1. IrPtRh4Ni2Al8 [Imm2, #44]: SOGGA volume 13.0 Å³/atom
2. CrRhPtPd [P4mm, #99]: PET-OMat-S (machine-learned potential) volume 14.1 Å³/atom
3. Sr2IrGe [R3m, #160]: r2SCAN volume 33.1 Å³/atom
4. SbAlAs2 [P3m1, #156]: r2SCAN volume 29.2 Å³/atom
5. YSc3In2N6 [Amm2, #38], -3.6% biaxial strain in the (001) plane: r2SCAN volume 12.0 Å³/atom
6. YSc2InN [P4/mmm, #123], -1.5% biaxial strain in the (100) plane: MACE-MPA-0 (machine-learned potential) volume 19.1 Å³/atom
7. Na2BeGeP2 [P3m1, #156]: PBEsol volume 19.4 Å³/atom
8. TiPdNi4 [F-43m, #216], -2.4% uniaxial strain along [001]: EAM (force field) volume 12.6 Å³/atom
9. tetragonal CHN: vdW-DF-cx volume 13.5 Å³/atom
10. CSe2 [Cmce, #64]: HSE06+D3 volume 32.9 Å³/atom
11. LaYAl2O6 [R32, #155]: SCAN volume 10.5 Å³/atom
12. Cd5Cu [P4/mmm, #123]: AM05 volume 18.8 Å³/atom
13. FeCo2Sn [P4/mmm, #123]: PBEsol volume 12.9 Å³/atom
14. Ti2Ni6B [Fm-3m, #225]: BEEF-vdW volume 11.6 Å³/atom
15. SnPb5SeTe5 [Cm, #8]: PBEsol volume 32.1 Å³/atom
16. Pt2Al [P63/mmc, #194]: LDA volume 14.4 Å³/atom
17. B5N2PAs2 [R3m, #160]: MACE-MPA-0 (machine-learned potential) volume 10.2 Å³/atom
18. AlB2-type CrB2 [P6/mmm]: AM05 volume 7.3 Å³/atom; vs expt.: volume = 7.82 Å³/atom (diffraction)
19. ordered Hg0.75Zn0.25Se [Amm2, #38]: r2SCAN volume 27.8 Å³/atom
20. CaPbSn2O6 [Pmm2, #25]: PET-MAD-S 1.6 (machine-learned potential) volume 13.5 Å³/atom
21. NbB2 [P63/mmc]: r2SCAN volume 9.9 Å³/atom
22. Fr2ZnCdAs2 [P-6m2, #187], +0.5% biaxial strain in the (0001) plane: SG4 volume 33.2 Å³/atom
23. AgNCO [Cmcm, #63]: rVV10 volume 15.3 Å³/atom
24. Fe6IrSi [R-3m, #166]: HSE06 volume 12.7 Å³/atom
25. Y3Zn2In3 [P-62m, #189]: PBEsol volume 23.1 Å³/atom
26. RuCu3Al8 [C222, #21]: MACE-MPA-0 (machine-learned potential) volume 15.1 Å³/atom
27. Bi4Sb2Se9 [Cm, #8]: rev-vdW-DF2 volume 28.4 Å³/atom
28. Cd3HgS2Te2 [Pm]: LDA volume 27.9 Å³/atom
29. TiMo2Cu [P4mm, #99]: EAM (force field) (remark: doubtful: it relaxed to a cell whose proportions differ from the given one's by over 8%) volume 15.3 Å³/atom
30. BaAg2GeSe4 [I-42m, #121]: r2SCAN volume 26.9 Å³/atom; vs expt.: BaAg2GeSe4 (I222): volume = 26.44 Å³/atom (diffraction)
31. ScHf2N3 [P-3m1, #164]: r2SCAN volume 11.5 Å³/atom
32. Ti4AgAl5 [P4/mmm], +2.4% uniaxial strain along [001]: r2SCAN volume 16.2 Å³/atom